Simulation summary

compound & space group & system & measured & method & remark & result \\
\hline
Li$_{4}$SrSe$_{2}$Cl$_{2}$ & P4/mmm, No. 123 & - & - & PET-MAD-S 1.6 (machine-learned potential) & - & Hill-averaged shear modulus G$_{H}$ 10.35 GPa; E$_{Hill}$ 27.47 GPa; C11 48.24 GPa; C12 14.24 GPa; C13 16.62 GPa; C33 46.38 GPa \\
TiNbMo2N4 & Cm & at 1.5 GPa & - & GGA-PBE & - & D(E) averaged from about 0.2 eV below to about 0.2 eV above E$_{F}$ 0.468 states/eV per atom \\
ScNbO$_{4}$ & P2$_{1}$, No. 4 & - & - & GGA-PBEsol & - & elastic-constant Debye temperature T$_{D}$ 636.5 K \\
Mo$_{3}$VTe$_{8}$ & P$\bar{6}$m2, No. 187 & (0001) biaxial strain, ε = +1.5% & - & LDA & - & computed band gap 0.00 eV \\
AuAgIn$_{2}$Sn$_{6}$ & C2, No. 5 & - & - & PET-OMat-S (machine-learned potential) & - & frequency of the lowest Γ-point optical mode (negative values denote imaginary frequencies) 18.40 cm-1 \\
Ga6AlN3As4 & R3m & - & - & GGA-PBEsol & - & crystal density 5.324 g/cm^3; mean NN distance 2.158 Å; a-axis lattice constant 3.655 Å; c 63.63 Å; average N-site bond length (4 nearest neighbors) 2.113 Å \\
BiSbTe$_{3}$ & R3m, No. 160 & - & - & MACE-MPA-0+D3(BJ) (machine-learned potential) & - & volume per atom 32.7 Å³ per atom \\
La$_{3}$LuO$_{6}$ & Pm, No. 6 & - & - & SevenNet-l3i5 (machine-learned potential) & - & formation energy from the elements -3.46 eV/atom \\
IrBiS & Pmn2$_{1}$, No. 31 & - & - & PET-MAD-S 1.6 (machine-learned potential) & - & volume per atom 20.6 Å³ per atom \\
Ba$_{2}$ZrSnO$_{6}$ & P4/mmm, No. 123 & P4/mmm-ordered, unlike-pair fraction 67% & BaZr0.5Sn0.5O3 (alloy, Pm-3m): band gap 4.2 eV (UV-vis diffuse reflectance at room temperature) & SCAN & - & computed band gap 3.95 eV \\
MoW$_{3}$Te$_{8}$ & Imm2, No. 44 & - & - & rev-vdW-DF2 & - & formation energy from the elements -0.10 eV/atom \\
In$_{3}$Ga$_{3}$Sb$_{2}$As$_{4}$ & Pm, No. 6 & - & - & GGA-PBEsol & - & crystal density 5.529 g/cm^3; mean NN distance 2.542 Å; a-axis lattice constant 7.401 Å; unit cell dimension b 4.257 Å; c 10.46 Å; angle β between the conventional lattice vectors a and c 90.20 degrees \\
CdSn$_{2}$GeO$_{4}$ & Cm, No. 8 & - & - & rev-vdW-DF2 & doubtful & directional harmonic mean hole mass ⟨1/m$_{h}$*⟩⁻¹ 1.658 m_e \\
Fe$_{2}$Se$_{3}$O$_{9}$ & P6$_{3}$/m, No. 176 & uniaxial strain ε = +3% along [0001] & - & r²SCAN & not the ground state & maximum site-projected spin moment 4.119 μB; E$_{strain}$ 3.944 meV atom⁻¹; uniaxial stress (+ tensile, − compressive) 3.302 GPa \\
ZrSnO$_{4}$ & Cmmm, No. 65 & (010) biaxial strain, ε = -3% & - & GGA-PBEsol & without LO-TO splitting & top zone-centre optical mode 820 cm-1 \\
Sc$_{2}$GaAlO$_{6}$ & Cm, No. 8 & uniaxial strain ε = -2% along [010] & - & r²SCAN & - & E$_{strain}$ 4.248 meV atom⁻¹; uniaxial stress (+ tensile, − compressive) -6.288 GPa \\
NbTa & P4/mmm, No. 123 & - & - & GGA-PBE & without LO-TO splitting & top zone-centre optical mode 182 cm-1 \\
Al$_{4}$Br$_{7}$ & R$\bar{3}$m, No. 166 & - & - & PET-MAD-S 1.6 (machine-learned potential) & - & frequency of the lowest Γ-point optical mode (negative values denote imaginary frequencies) -47.66 cm-1 \\
TbYAl$_{4}$ & P6/mmm, No. 191 & biaxially strained by +2.4% in the (11$\bar{2}$0) plane, cell otherwise fixed & - & GGA-PBEsol & - & mean NN distance 2.809 Å; smallest first-neighbour distance of terbium 3.161 Å; maximum first-shell bond length around terbium 3.544 Å \\
SrPbRu$_{2}$O$_{6}$ & I$\bar{4}$2m, No. 121 & - & - & GGA-PBE & doubtful: it includes the strain energy of another functional's geometry & formation energy from the elements -1.37 eV/atom \\
Ti2V2Si3Pd & Pm & - & - & PET-OMat-S (machine-learned potential) & - & volume per atom 14.7 Å³ per atom \\
β-GeTe & - & - & volume 27.27 Å³/atom (diffraction) & r²SCAN & - & volume per atom 26.6 Å³ per atom \\
B2 IrAl & Pm-3m & - & - & r²SCAN & - & volume per atom 13.5 Å³ per atom \\
GaBAs$_{2}$ & R3m, No. 160 & - & - & CHGNet 0.3.0 (machine-learned potential) & doubtful: it relaxed to a cell whose proportions differ from the given one's by over 8% & volume per atom 18.2 Å³ per atom \\
CaVIn$_{9}$ & P6$_{3}$/mmc, No. 194 & - & - & GGA-PBE & - & net spin moment 0.25 Bohr magnetons per atom \\
Zr7C3N4 & C2/m & +1.6% biaxial strain in the (001) plane & - & MACE-MPA-0 (machine-learned potential) & - & E$_{strain}$ 10.56 meV atom⁻¹; average in-plane stress (σ$_{xx}$ + σ$_{yy}$)/2 (tensile > 0) 8.156 GPa \\
HfZrNb$_{2}$Se$_{8}$ & P2/m, No. 10 & - & - & MACE-MPA-0 (machine-learned potential) & without LO-TO splitting & top zone-centre optical mode 204 cm-1 \\
BeGeS3 & R3m & - & - & PBE+D3(BJ) & - & formation energy from the elements -0.55 eV/atom \\
Ga$_{2}$PSb & P3m1, No. 156 & - & - & PET-MAD-S 1.6 (machine-learned potential) & - & volume per atom 24.4 Å³ per atom \\
NiGeAs & F$\bar{4}$3m, No. 216 & - & - & r²SCAN & - & formation energy from the elements -0.07 eV/atom \\
fluorite-type NiSi$_{2}$ & - & (110) biaxial strain, ε = -2.4% & - & GGA-PBEsol & - & D(E) averaged from about 0.2 eV below to about 0.2 eV above E$_{F}$ 0.293 states/eV per atom; ⟨v$_{F}$⟩ 6.380 10⁵ m/s; E$_{strain}$ 12.18 meV atom⁻¹; average in-plane stress (σ$_{xx}$ + σ$_{yy}$)/2 (tensile > 0) -6.205 GPa \\
Ga$_{2}$PAs & P3m1, No. 156 & - & GaP0.5As0.5 (alloy, F-43m): smallest direct gap 2.04 eV (polycrystal, 1e+17 carriers per cm³, 300 K, electroreflectance) & GW (G0W0 from LDA) & - & computed minimum direct band gap 1.263 eV \\